Crystal; Symmetry; Case; Method; Calculated energy gap [eV]; experimental value
rhombohedral CoCu₆Al; R3̄m; -; HISS; 0.00; -
hexagonal MgIn₂As₂(0001) surface; P6₃/mmc; 8.6 Å slab; LDA; 0.00; -
monoclinic Hf₃S₂SeTe₃; Cm; -; TM; 0.00; -
orthorhombic Sc₅Rh₆Ga(001) surface; Immm; 6.7 Å slab; HSE06; 0.00; -
orthorhombic Au₄SnSiSb₂; Imma; -; optB88-vdW; 0.00; -
monoclinic YClBr₂; C2/m; two-dimensional structure, 2-layer; HSE06+D3(BJ); 5.26; -
tetragonal nickel(II) antimonate (NiSb₂O₆); P4₂/mnm; (100)-oriented surface, 4.7 Å slab; HSE06; 2.77; NiSb2O6 (tetragonal trirutile, P42/mnm): band gap = 3.2 eV (powder, nanostructure, UV-vis absorption)
monoclinic YNiAu(001) surface; P2₁/c; 10.3 Å slab; HSE06; 0.00; -
monoclinic Hg₃SeTe₂; Cm; -; mBEEF; 0.00; -
YCo2BGe; -; (100) film, about 7 Å thick (on the ordered crystal's own axes), with Ni for the outermost Co; HSE12; 0.00; -
tetragonal SrZrPt₂(110) surface; P4/mmm; 12.0 Å slab; HISS; 0.00; -
tetragonal BeHg₄Te₅; I4̄; -; r2SCAN; 0.23; -